At the r2SCAN, from the optical spectrum level, hexagonal Rh3Te4 (space group P6_3/mmc) shows a plasma energy of the free electrons of 3.32 eV.

At the r2SCAN level, tetragonal Al2BeCSe2 (space group I-4m2) shows a shear modulus of 65 GPa and a Young's modulus of 161 GPa.

According to r2SCAN's bands fitted to HSE06's (with spin-orbit coupling), monoclinic TeSe2 (space group P2/c) (temperature: 300, bands: hse06, carriers: holes, doping: 19) has a band gap of the bands used, in HSE06 with spin-orbit coupling of 1.36 eV.

According to r2SCAN, orthorhombic AlGaMg2O5 (space group Ima2) has a density of 4.21 g/cm³, an energy above competing phases of 138 meV/atom and a cohesive energy of 5.40 eV/atom.

At the r2SCAN level, cubic SnTe3O8 (space group Ia-3) shows a shear modulus of 38 GPa and a Young's modulus of 83 GPa.

According to r2SCAN, K6NaMg7H8F13 (space group P4mm) has a density of 2.61 g/cm³, an energy above competing phases of 6 meV/atom and a cohesive energy of 3.72 eV/atom.

At the r2SCAN+U level, orthorhombic Cu2Y2O5 (space group Pna2_1) shows a volume of 13.1 Å³ per atom. As measured, it has a volume of 13.05 Å³/atom (diffraction).

At the Boltzmann equation in PET-MAD, on a structure that the potential relaxed and DFT didn't level, Cd2Ge3TeS5 (space group Cc) (temperature: 300) shows a share of the lattice thermal conductivity that is tunnelling between modes at 300 K by the Boltzmann equation in a learned potential of 30.96 %, a share of the heat-carrying phonons' scattering that is by four-phonon collisions at 300 K by the Boltzmann equation in a learned potential of 13.3 %, a free path beyond which half of the heat is carried at 300 K by the Boltzmann equation in a learned potential of 14.7 nm, a lattice thermal conductivity along a at 300 K by the Boltzmann equation in a learned potential of 0.49 W/(m K), a lattice thermal conductivity along b at 300 K by the Boltzmann equation in a learned potential of 0.44 W/(m K) and a lattice thermal conductivity along c at 300 K by the Boltzmann equation in a learned potential of 0.48 W/(m K).

According to r2SCAN+rVV10, the (100) surface of PbSnGe2Te4 (space group Cm) has a surface energy of 0.38 J/m².

According to r2SCAN, Lu2ZnGaGeAsO2 (space group R3m) has a formation energy of -1.81 eV per atom.

According to r2SCAN+U, tetragonal VTaO4 (space group P4_2) has a net magnetic moment of 0.00 μB per atom.

According to r2SCAN, monoclinic BiScBa3Sb2 (space group C2/m) has a formation energy of -1.18 eV per atom.

According to r2SCAN, rhombohedral Ir3ScSi7 (space group R-3c) has a density of 8.36 g/cm³, an energy above competing phases of -49 meV/atom, a cohesive energy of 5.99 eV/atom and a states at Fermi level of 0.04 per eV per atom. When it is measured, the density is 8.403 g/cm³ (from lattice constants, X-ray diffraction).

According to r2SCAN, tetragonal BeP2 (space group P4_12_12) has a volume of 16.4 Å³ per atom.

According to r2SCAN, quasi-harmonic to first order, monoclinic BeBO3 (space group P2_1/c) has a mean linear thermal expansion at 300 K by r2SCAN of 1.3 10⁻⁶/K, a mean linear thermal expansion from 300 to 1000 K by r2SCAN of 3.9 10⁻⁶/K, a mean Grüneisen parameter at 300 K by r2SCAN of 0.11 and a thermal pressure coefficient at 300 K by r2SCAN of 0.23 MPa/K.

At the r2SCAN+U level, Ca7Cr4O16(PO4)2 (space group P1) shows a net magnetic moment of 0.00 μB per atom.

According to r2SCAN, a hexagonal BeTaB(11-22) slab (space group P-6m2) has a surface energy of 3.78 J/m².

At the r2SCAN level, rhombohedral TaCaN2 (space group R-3m) shows a root-mean-square Fermi velocity of 6.68 10⁵ m/s, a plasma frequency along a of 6.01 eV, a plasma frequency along b of 6.01 eV and a plasma frequency along c of 3.95 eV.

At the a photodiode's simulation (drift-diffusion, with HSE06's gap and AMSET on r2SCAN's bands) level, cubic Ba4P6N12S (space group I-43m) (wavelength: 248, thickness: 2000, diameter: 50, bias: 3, gap: HSE06, bands: semilocal) shows a photodiode bandwidth of 0.82 GHz, a quantum efficiency at 248 nm of 3 %, a bandwidth-efficiency product of 0.03 GHz and a saturation current density of 149.3 A/cm².

According to r2SCAN+rVV10, chalcopyrite AgTlS2 has a net magnetic moment of 0.00 μB per atom.

According to HSE06+D3, rhombohedral Bi2GeS4 (space group R-3m) has a volume of 23.1 Å³ per atom.

According to r2SCAN+U, Mg4NiO5 (space group I4/mmm) has a volume of 9.3 Å³ per atom.

According to r2SCAN, LiZnGaSi3AsSe (space group R-3m) has a density of 3.84 g/cm³, an energy above competing phases of 81 meV/atom and a cohesive energy of 3.57 eV/atom.

According to r2SCAN, orthorhombic Pd4Sm3As4 (space group Immm) has a plasma energy in r2SCAN of 2.75 eV, a resistivity at 300 K of a square wire 8 nm wide in r2SCAN of 68.5 μΩ cm, a phonon-limited resistivity at 77 K by Ziman's formula in r2SCAN of 16.83 μΩ cm, a Drude lifetime of the electrons at 300 K in r2SCAN of 8.0 fs, a rise of the phonon-limited resistivity with temperature at 300 K in r2SCAN of 0.345 % per K and a ratio of the highest to the lowest resistivity by direction in r2SCAN of 4.00.

According to r2SCAN, cubic RhAsTe (space group P2_13) has a calculated least direct gap of 1.07 eV.

At the HSE06 with spin-orbit coupling level, Na4Ba5Pb2Sb4 (space group P-3m1) shows a band gap by HSE06 with spin-orbit coupling of 0.23 eV and a topological band gap by HSE06 of 0.23 eV.

At the PBEsol level, Co2Ni (space group Pnma) shows a phonon-limited resistivity at 300 K along the best direction of 2.16 μΩ cm, a mean spin polarisation of a current that phonons alone scatter of 94 %, a size of the mean spin polarisation of a current that phonons alone scatter of 94 % and a largest spin polarisation along any direction of a current that phonons alone scatter of 94 %.

According to r2SCAN, Ca3Cr2Si3O12 (space group Ia-3d) has a density of 3.85 g/cm³, an energy above competing phases of -27 meV/atom and a cohesive energy of 6.16 eV/atom. In the lab, Ca3Cr2Si3O12 (Ia-3d) shows a density of 3.83 g/cm³ (uvarovite (garnet)).

At the r2SCAN+rVV10 level, Sr2BeAl (space group R3m) shows a volume of 33.4 Å³ per atom.

According to r2SCAN, a tetragonal GaZnMg2(110) slab (space group I4/mcm) has a work function of 4.10 eV.

At the r2SCAN level, rhombohedral InScNaKO4 (space group R3m) shows a bulk modulus of 107 GPa.

At the HSE06 level, orthorhombic Ir2V2Ge7Si2 (space group Imm2) shows a formation energy of -0.29 eV per atom.